Simulation summary

At the r2SCAN+rVV10 level, AgGaP2Se6 [No. 163] shows a V/N of 23.6 Å^3/atom. In experiments on it, the volume is 23.44 Å³/atom (diffraction).
At the r2SCAN level, CaB2C4 [No. 38] shows a V/N of 10.7 Å^3/atom.